Computed values

HSE06@PBE gives Cd3HgS4 in P3m1 a computed minimum vertical band gap of 1.462 eV.

HSE06@PBE gives Cd4SeTe3 in Pmm2 (-1.5% biaxial strain in the (100) plane) a computed minimum vertical band gap of 1.227 eV.

PBE predicts that TlSbO3 in R-3 has a computed minimum vertical band gap of 2.552 eV.

HSEsol gives zinc-blende AlP in F-43m (-4.5% uniaxial strain along [110]) a computed minimum vertical band gap of 3.820 eV. Experiment gives unstrained AlP (F-43m) a smallest direct gap of 3.6 eV (298 K, at zone centre).

HSE06@PBE gives LiAlZr2Se6 in Pmm2 (at 2 GPa) a computed minimum vertical band gap of 1.787 eV.

PBE0 predicts that AgAl2CuSe4 in I-4 (under biaxial strain of -1% in the (001) plane) has a computed minimum vertical band gap of 2.896 eV.

rev-vdW-DF2 predicts that TaVO5 in Cmcm (at 6 GPa) has a computed minimum vertical band gap of 1.232 eV.

GW (G0W0 from PBE) predicts that rutile ZnF2 in P42/mnm (+2.4% biaxial strain in the (001) plane) has a computed minimum vertical band gap of 6.800 eV. In the lab, unstrained ZnF2 (P42/mnm) shows a band gap of 7.0 eV.

r²SCAN predicts that CeNiSn in P6_3/mmc (at 0.5 gigapascals) (remark: doubtful: the gap is so narrow that the bands may be crossed or inverted) has a computed minimum vertical band gap of 0.103 eV.

HSE06@PBE gives Br6K2Pb in P4/mnc a computed minimum vertical band gap of 1.538 eV.

HSE06@PBE gives zinc metasilicate in C2/m (+2% uniaxial deformation along [010]) a computed minimum vertical band gap of 4.564 eV.

PBE predicts that MgZnAl4O8 in F-43m (+1.2% biaxial strain in the (001) plane) has a computed minimum vertical band gap of 4.346 eV.

HSE06@PBE predicts that a 2D slab of Pt3S5Se has a computed minimum vertical band gap of 2.732 eV.

HSE06@PBE predicts that Al2BIn3N6 in Cm has a computed minimum vertical band gap of 2.007 eV.

LDA (VWN) gives H4K2Mg in I4/mmm (under biaxial strain of +2.4% in the (001) plane) a computed minimum vertical band gap of 3.548 eV.

HSE06 gives CdGe2MgO6 in R3 a computed minimum vertical band gap of 4.059 eV.

HSE06 predicts that a 2D slab of ordered Zr0.5Ti0.5S3 (biaxial in-plane strain ε = +4.5%) has a computed minimum vertical band gap of 1.698 eV.

LDA gives LiNaNbO6Ta in R3 a computed minimum vertical band gap of 3.190 eV.

PBEsol predicts that ordered Mg0.25Zn0.75O in P-4m2 (uniaxially strained by +4.5% along [110], zero transverse strain) has a computed minimum vertical band gap of 1.026 eV. When Mg0.25Zn0.75O (alloy, wurtzite, P63mc) is measured, the band gap is 3.8 eV (film, 300 K, optical absorption).

PBE gives HfS4Sn in Imma a computed minimum vertical band gap of 0.325 eV.

PBEsol predicts that alpha-cesium tin iodide (remark: doubtful: the gap is so narrow that the bands may be crossed or inverted) has a computed minimum vertical band gap of 0.144 eV.

HSE06 predicts that ordered Ge0.75Si0.25 in P3m1 has a computed minimum vertical band gap of 0.528 eV.

GW (G0W0 from PBE) gives HfSSe in P3m1 (under biaxial strain of +0.5% in the (0001) plane) a computed minimum vertical band gap of 2.445 eV.

GW (G0W0 from LDA) predicts that 2H-silicon carbide (under biaxial strain of -1.5% in the (0001) plane) has a computed minimum vertical band gap of 5.230 eV. As measured, unstrained SiC (cubic, F-43m) has a smallest direct gap of 6.0 eV (300 K).

LDA predicts that clausthalite (lead selenide) (remark: doubtful: the gap is so narrow that the bands may be crossed or inverted) has a computed minimum vertical band gap of 0.140 eV. When it is measured, the smallest direct gap is 0.29 eV (rocksalt, 300 K).

PBEsol+D3 predicts that sulfur in P3_221 has a computed minimum vertical band gap of 1.580 eV.

HSE06@PBE gives ordered Al0.5In0.5N in R3m a computed minimum vertical band gap of 1.908 eV. In the lab, Al0.5In0.5N (alloy, wurtzite, P63mc) shows an optical gap of 2.56 eV (film, sputtered on sapphire, degenerate n-type 10^20-10^21 cm-3, Burstein-Moss shifted).

HSE06 predicts that LuScTa2O8 in P2 has a computed minimum vertical band gap of 5.697 eV.

GW (G0W0 from PBE) gives Sc3AlO6 in R3 (on the lattice of Ga3AlO6) a computed minimum vertical band gap of 7.195 eV.

HSE06 gives GeSiCSn in Pmn21 (+2% uniaxial strain along [001], other dimensions held) a computed minimum vertical band gap of 0.903 eV.

PBE gives a 2D slab of S2SnZn (using the SnZnSe2 cell parameters) a computed minimum vertical band gap of 1.508 eV.

HSEsol predicts that ordered Ge0.375Si0.625 in P3m1 has a computed minimum vertical band gap of 1.171 eV.